r2SCAN run on Sc3HfIr4 in P4/mmm finished: shear modulus = 82 GPa, Young's modulus = 213 GPa
r2SCAN run on Cu6HfSi2 in No. 123 finished: energy of the cheapest swap of two unlike atoms = 0.19 eV
r2SCAN+rVV10 run on telluronevskite (Bi3TeSe2) finished: formation energy = -0.3 eV per atom
r2SCAN+rVV10 run on Y2N in R-3m, (10-14) surface finished: work function = 2.9 eV
r2SCAN run on Nb2ZnSr3O9 in No. 164 finished: electronic permittivity by r2SCAN = 4.47
r2SCAN run on WCu8Ag4P3S16 in No. 8 (remark: the magnetic order is undecided) finished: largest atomic moment = 0.46 μB, magnetisation = 0.02 T, lead of parallel spins over the best other order = -3 meV per magnetic atom
the study of a defect (r2SCAN+rVV10, against HSE06's band edges) run on HgBeTe2 in I-42d, As on Te's site finished: defect's formation energy in mid-gap, under the growth that favours it = 0.06 eV
r2SCAN run on Rh5B4 in No. 194 finished: magnetic moment = 0.0 μB per atom
r2SCAN run on RhRu5 in No. 8 finished: magnetic moment = 0.0 μB per atom
r2SCAN run on Cu20Sr3Sb11 in No. 216 finished: shear modulus = 30 GPa, Young's modulus = 78 GPa
HSE06 run on La5C2Br9 in No. 2 finished: computed least direct gap = 2.32 eV
r2SCAN run on CsSbTeO6 in Imma, (011) surface finished: ionization energy = 4.1 eV
derived from HSE06, and from the study of doping limits (r2SCAN+rVV10, against HSE06's band edges) run on HgZn2Te3 in Cc finished: span between the two doping limits = 1.58 eV
derived from HSE06, and from the study of doping limits (r2SCAN, against HSE06's band edges) run on Ge3Si13 in No. 1 finished: span between the two doping limits = 3.62 eV
r2SCAN run on Bi4As2Se3 in No. 164 finished: volume = 30 Å³ per atom
r2SCAN run on (1 0 1) Bi2ZnBa surface in No. 139 finished: work function = 3.7 eV
HSE06 run on RaZrO3 in Pm-3m finished: formation energy = -3.3 eV per atom
PBE0 run on VMg16Sr7O24 in No. 1 finished: volume = 12 Å³ per atom
r2SCAN+rVV10 run on GaSb2Te in No. 123 finished: computed band gap = 0.0 eV
r2SCAN+rVV10 run on ZnXe7I8F56 in No. 12 finished: magnetic moment = 0.0 μB per atom
r2SCAN run on IrLa2O6 in No. 14 finished: elongation of the equilibrium shape = 1.07, flatness of the equilibrium shape = 1.07, share of the equilibrium shape on its main form of face = 45 %, mean surface energy of the equilibrium shape = 0.701 J/m², formation energy of a 5 nm particle = -2.385 eV per atom, sphericity of the equilibrium shape = 0.86
PBEsol run on (0 0 1) Al2ZrGe surface in No. 139 finished: surface energy = 1.4 J/m²
r2SCAN run on zircon-type NbBO4, neutral Nb vacancy (V_Nb) finished: change of the net moment by a vacancy = 1 μB
r2SCAN run on NiHf2AsP in No. 194 finished: bulk modulus = 167 GPa
r2SCAN run on W2N in P63/mmc finished: formation energy = -0.2 eV per atom; vs expt.: W2N (Fm-3m): formation enthalpy = -17 kcal/mol (298 K)
HSE06 run on Ti2SrO5 in No. 63 finished: computed least direct gap = 3.94 eV
HSE06 run on wurtz-stannite HgCu2SiS4 finished: computed band gap = 1.7 eV
r2SCAN run on MnNi2Ge in No. 139 finished: shear modulus = 62 GPa, Young's modulus = 165 GPa
PBEsol run on (2 2 1) Al2Pd13 surface in No. 2 finished: surface energy = 1.6 J/m²
QSGW with the vertex run on In4Sc2O9 in No. 165 finished: band gap by QSGW with the vertex = 5.35 eV, least direct gap by QSGW with the vertex = 5.51 eV
r2SCAN+rVV10 run on (1 0 1) TiIn2O5 surface in No. 62 finished: semilocal electron affinity = 4.32 eV, semilocal ionisation energy = 7.07 eV
r2SCAN run on Mg2Y Laves phase finished: formation energy = -0.1 eV per atom; vs expt.: formation enthalpy = -42.61 kJ/mol (calorimetry)